First-principles data

tetragonal AuZn2AlTe4 (I-42m, tetragonal) / hybrid DFT (HSE06) / ΔEf: -0.51 eV atom⁻¹
tetragonal AgLi2PS4 (I-42m, tetragonal), [100], [001] shear strain component = +4.5% / hybrid DFT (HSE06) (remark: without LO-TO splitting) / ω_max(Γ): 546 cm-1
monoclinic W3MoSO7 (Pm, monoclinic) / PET-OMAD-S+D3(BJ) (machine-learned potential) / K0: 103 GPa
triclinic AlPS2TeSe (P1, triclinic), superlattice period 1 + 1 / DFT (r2SCAN) / average distance from Te to its 2 nearest neighbors: 2.536 Å
orthorhombic Cu2SiO3 (Cmc2_1, orthorhombic), +0.8% equibiaxial strain in (100) / CAM-B3LYP / computed E_gap: 5.98 eV
tetragonal WMo8 (I4/mmm, tetragonal), +3.6% equibiaxial strain in (100), other strain components zero / DFT (PBEsol) / lowest zone-centre optic mode frequency (negative when imaginary): 107.9 cm-1
orthorhombic Ga3AlAsP3 (Pmm2, orthorhombic) / DFT (LDA) / V/N: 20.4 Å³ per atom
monoclinic ScSeF (C2/m, monoclinic), in the InSeF lattice / r2SCAN+D3(BJ) / computed min. direct gap: 2.696 eV
orthorhombic MgSiN2 / HSEsol / computed E_gap: 5.47 eV; vs observed: band gap 5.6 eV (wurtzite-type superstructure, orthorhombic, powder, X-ray absorption and emission spectroscopy)
tetragonal Pb2CaSbBr2Cl (P4/mmm, tetragonal) / LAK / V/N: 35.8 Å³ per atom
cubic Fe3Al (Fm-3m, cubic), +1% equibiaxial strain in (001) / DFT (PBEsol) / lowest zone-centre optic mode frequency (negative when imaginary): 210.0 cm-1
tetragonal ReAlPb (P4/nmm, tetragonal) / DFT (LDA) / density of states within about 0.2 eV of the Fermi energy: 0.643 states/eV per atom